Simulation summary

Crystal & Symmetry & System & Method & Remark & Result & measured \\
\hline
trigonal TiPt$_{2}$Se$_{4}$Te$_{2}$ & P$\bar{3}$m1 & -1% uniaxial strain along [11-20] & r2SCAN+D3(BJ) & - & lattice constant a 3.788 Å; unit cell dimension c 16.68 Å; ρ 8.135 g/cc; mean NN distance 2.580 Å; minimum first-shell distance around Pt 2.541 Å; longest Pt–neighbour distance in the first coordination sphere 2.627 Å & - \\
tetragonal YFe$_{2}$GeSi & I4mm & - & rMS-RPBEl & - & electronic density of states near the Fermi level (within about 0.2 eV) 0.510 states/eV per atom; spin polarization near the Fermi level -32.27 %; largest local spin magnetic moment μ$_{spin}$ 0.950 μ_B & - \\
Mg4AuAl & I422 & - & EAM (force field) & doubtful: it relaxed to a cell whose proportions differ from the given one's by over 8%; without LO-TO splitting & highest Γ-point phonon frequency 314 cm^-1 & - \\
Gd6TeO12 & R-3 & - & HSEsol & - & magnetic moment 2.21 μB/atom & - \\
monoclinic CsISO$_{2}$ & Cm & - & DFT (r2SCAN) & - & mean electronic dielectric constant ε$_{∞}$ 3.225; directionally averaged long-wavelength refractive index 1.796 & - \\
NaO & Immm & - & DFT-PBEsol & - & CBM effective mass 0.75 m₀ & - \\
trigonal ScInAl$_{2}$O$_{6}$ & P$\bar{3}$m1 & - & DFT (r2SCAN) & - & volume per atom 10.6 Å³ per atom & - \\
LiCdPO4 & I-4 & - & MACE-MPA-0+D3(BJ) (machine-learned potential) & - & volume per atom 13.3 Å³ per atom & LiCdPO4 (Pna21): volume = 11.54 Å³/atom (diffraction) \\
VMnIrNi & Pmmm & -1% uniaxial strain along [100] & DFT-PBEsol & doubtful & electronic density of states near the Fermi level (within about 0.2 eV) 0.755 states/eV per atom; average electron speed at the Fermi level 3.414 10⁵ m/s; spin polarization near the Fermi level 0.80 %; largest local spin magnetic moment μ$_{spin}$ 1.856 μ_B; elastic strain energy 0.810 meV/atom; uniaxial stress σ (positive in tension) -2.300 GPa & - \\
HfPtPdCu & I-4m2 & +1.6% biaxial strain in the (001) plane & hybrid DFT (HSE06) & - & calculated VBM–CBM gap 0.00 eV & - \\
tetragonal AgCuSc$_{2}$Se$_{4}$ & I$\bar{4}$2m & - & DFT (r2SCAN) & - & directionally averaged hole effective mass (harmonic mean) 1.242 m₀ & - \\
rutile GeO2 & P42/mnm & +1% uniaxial strain along [001] & DFT-PBEsol & - & calculated VBM–CBM gap 1.47 eV & unstrained GeO2 (rutile, P42/mnm): band gap = 4.68 eV (10 K, optical absorption) \\
tetragonal Ni$_{2}$PtPd & P4/mmm & - & DFT-PBEsol & - & electronic density of states near the Fermi level (within about 0.2 eV) 1.581 states/eV per atom; average electron speed at the Fermi level 2.662 10⁵ m/s; spin polarization near the Fermi level -58.26 %; G$_{Hill}$ 92.25 GPa; aggregate Young's modulus Y (VRH) 244.1 GPa; C$_{11}$ 321.2 GPa & - \\
Pt2Pd2Co3Ni & C2/m & - & DFT-PBEsol & - & electronic density of states near the Fermi level (within about 0.4 eV) 1.267 states/eV per atom; spin polarization near the Fermi level -63.09 %; G$_{Hill}$ 107.1 GPa; aggregate Young's modulus Y (VRH) 278.4 GPa; frequency of the highest optical mode at Γ in the computed cell 266.5 cm^-1; largest local spin magnetic moment μ$_{spin}$ 1.895 μ_B & - \\
tetragonal MoFe$_{3}$Si$_{2}$ & P4/mmm & +1.6% uniaxial strain along [001] & DFT-PBEsol & - & minimum optical phonon frequency ω$_{min}$ at the Γ point (imaginary modes negative) 141.1 cm^-1 & - \\
MgYScIn & F-43m & - & SG4 & - & volume per atom 23.8 Å³ per atom & - \\